Computed values

Task: estimate the DFT-PBE result for the (110) surface of InN (indium nitride) in F-43m (3.5 Å film).
Answer: calculated band-gap energy 1.16 eV
In experiments on bulk InN (zincblende, F-43m), the band gap is 0.61 eV (direct).

Task: estimate the DFT-PBE result for Hf2NiPtGe2 (hafnium nickel platinum germanide) in P-4m2.
Answer: calculated band-gap energy 0.43 eV

Task: estimate the DFT-PBEsol result for the (10-10) surface of BaTaS3 (barium tantalum sulfide) in P63/mmc (17.7 Å film).
Answer: calculated band-gap energy 0.00 eV

Q: What does DFT-PBEsol give for a 2D slab of ZrTiTe4 (zirconium titanium telluride)?
A: The calculated band-gap energy is 0.00 eV.

Q: What does PBE0@PBE give for NaCl-type AgCl(001) (10.9 Å film)?
A: The calculated band-gap energy is 3.33 eV.
Experiment gives bulk AgCl (NaCl structure, Fm-3m) a band gap of 3.25 eV (indirect, at low temperature).

Task: estimate the DFT (LDA) result for HfZrS4 (hafnium zirconium sulfide) in P2/m.
Answer: calculated band-gap energy 0.57 eV

Q: What does WC give for SiGe2N4 in P21/m?
A: The calculated band-gap energy is 2.71 eV.

Task: estimate the DFT-r2SCAN result for a sheet of CdCl2 in R-3m (1 layer).
Answer: calculated band-gap energy 4.66 eV
When bulk CdCl2 (R-3m) is measured, the band gap is 6.4 eV (single crystal, near-normal-incidence reflectance).

Q: What does PBE+D3(BJ) give for a 2D slab of MoSe2 (molybdenum selenide) in P21/m (3 layers)?
A: The calculated band-gap energy is 0.00 eV.
In the lab, MoSe2 (monolayer, P63/mmc) shows an optical gap of 1.56 eV (monolayer, 300 K, photoluminescence).

Task: estimate the DFT-PBEsol result for the (100) surface of YAlO3 in Pnma (5.3 Å film).
Answer: calculated band-gap energy 3.29 eV

Q: What does PBE0@PBE give for a slab cut parallel to the (0001) plane of Ge3N4 (about 8 Å thick, with P for the outermost N)?
A: The calculated band-gap energy is 2.81 eV.

Q: What does WC give for the (100) surface of CaCo2As2 (calcium cobalt arsenide) in I4/mmm (6.0 Å film)?
A: The calculated band-gap energy is 0.00 eV.

Task: estimate the DFT-PBE result for Ti2TaVO8 (titanium tantalum vanadium oxide) in P1.
Answer: calculated band-gap energy 0.00 eV

Task: estimate the DFT (LDA) result for rocksalt LiBr(001) in Fm-3m (13.5 Å film).
Answer: calculated band-gap energy 4.91 eV
Measurements on bulk LiBr (rock salt, Fm-3m) find a band gap of 7.6 eV (mostly low-temperature values).

Task: estimate the DFT-PBE result for SrPt3O4 (strontium platinum oxide) in Pm-3n.
Answer: calculated band-gap energy 0.00 eV

Q: What does HSE06@PBE give for a 2D slab of BO2N in Pmm2 (1 layer)?
A: The calculated band-gap energy is 2.43 eV.

Q: What does DFT (LDA) give for the (100) surface of HfMoN2 (hafnium molybdenum nitride) in Pnnm (10.1 Å film)?
A: The calculated band-gap energy is 0.00 eV.

Task: estimate the WC result for TeMoO6 in P4mm.
Answer: calculated band-gap energy 0.29 eV

Task: estimate the PBE0+D4 result for In2BAlN4(100) in I-4 (11.4 Å film).
Answer: calculated band-gap energy 1.47 eV

Q: What does DFT-PBEsol give for TiSiO4 in Cmmm?
A: The calculated band-gap energy is 1.04 eV.

Task: estimate the PBE+D3(BJ) result for LiAlS2 (lithium aluminum sulfide) in R3m.
Answer: calculated band-gap energy 1.40 eV

Task: estimate the DFT-PBEsol result for Mo2ZrTiO8 (molybdenum zirconium titanium oxide) in C222.
Answer: calculated band-gap energy 0.00 eV

Task: estimate the HSE06@PBE result for Y3In3Al2N8 (yttrium indium aluminum nitride) in Cm.
Answer: calculated band-gap energy 2.65 eV

Q: What does DFT-PBEsol give for Zn3SO2(110) in Cmc21 (10.2 Å film)?
A: The calculated band-gap energy is 1.74 eV.

Task: estimate the PBE0@PBE result for WAsBr in P63mc.
Answer: calculated band-gap energy 1.84 eV

Q: What does LDA+SOC give for the (001) surface of PdSi (palladium silicide) in Pmmn (20.0 Å film)?
A: The calculated band-gap energy is 0.00 eV.
Measurements on bulk PdSi (B31, Pnma) find a band gap of 0 eV (a metal, no gap).

Task: estimate the DFT-HSE06 result for Pb2SeTe(11-20) in R-3m (8.9 Å film).
Answer: calculated band-gap energy 1.44 eV
In experiments on bulk PbSe0.5Te0.5 (alloy, Fm-3m), the band gap is 0.3 eV (300 K, optical gap).

Task: estimate the DFT-PBEsol result for a slab cut parallel to the (001) plane of CaCl2 (calcium chloride) (about 10 Å thick, with Ba for the outermost Ca).
Answer: calculated band-gap energy 4.21 eV

Q: What does PBEsol+D3(BJ) give for KRb3Se2Br12 in P-4m2?
A: The calculated band-gap energy is 1.57 eV.

Q: What does DFT (LDA) give for BiSbTe3 in P2/m (remark: doubtful: the gap is so narrow that the bands may be crossed or inverted)?
A: The calculated band-gap energy is 0.03 eV.

Task: estimate the rev-vdW-DF2 result for a 2D slab of HfS2 (hafnium sulfide) in P63/mmc (2 layers).
Answer: calculated band-gap energy 0.71 eV
As measured, bulk HfS2 (P-3m1) has a band gap of 1.7 eV.

Q: What does r2SCAN+D3(BJ) give for Ga4TeSe3 in P2/m?
A: The calculated band-gap energy is 1.08 eV.